{"formula": "SrAl2SnO6", "sg": "No. 146", "xc": "mBJ", "mean electron effective mass [m_e]": 0.47}
{"formula": "Pb2CuO4", "sg": "I4/mmm", "xc": "HSE06 hybrid DFT", "computed band gap [eV]": 0.00}
{"formula": "CoGe2", "sg": "No. 64", "case": "biaxially strained by -0.75% in the (001) plane", "xc": "r2SCAN+SOC", "density of states within about 0.4 eV of the Fermi level [states/eV per atom]": 0.384}
{"formula": "LiCuAl2O4", "sg": "No. 166", "case": "m/n superlattice, m = 1, n = 1", "xc": "SOGGA", "volume [Å³/atom]": 9.8}
{"formula": "TlAgSe", "sg": "No. 129", "xc": "HSE06 hybrid DFT", "formation energy [eV/atom]": -0.32, "experimental value": "TlAgSe (phase not stated): formation enthalpy = -74.3 kJ/mol (298 K, EMF)"}
{"formula": "Ca4SeTe3", "sg": "No. 65", "xc": "PET-OMAD-S (machine-learned potential)", "bulk modulus [GPa]": 40}
{"formula": "Hf3Ge", "sg": "No. 221", "xc": "r2SCAN+rVV10", "computed band gap [eV]": 0.00, "experimental value": "Hf3Ge (P42/n): band gap = 0 eV (metallic, no gap)"}
{"formula": "CuSe", "sg": "No. 59", "case": "at the lattice parameters of CuTe", "xc": "LAK", "remark": "doubtful", "mean Fermi velocity [10⁵ m/s]": 4.389}
{"formula": "Ga2Al2P3N", "sg": "No. 156", "xc": "HSE06 hybrid DFT", "computed smallest direct gap [eV]": 0.233}
{"formula": "LiIrBiAsO6", "sg": "No. 146", "xc": "r2SCAN meta-GGA", "remark": "doubtful: the cell and its end members may not have kept one structure", "energy of mixing from LiIrBi2O6 and LiIrAs2O6 in the R3 structure [meV/atom]": -67.69}
{"formula": "ScSbSe", "sg": "I4/mmm", "xc": "PET-OMat-S (machine-learned potential)", "formation energy [eV/atom]": -1.01}
{"formula": "YZrP2", "sg": "No. 123", "xc": "DFT (PBEsol)", "remark": "without LO-TO splitting", "highest zone-center phonon frequency [cm-1]": 369}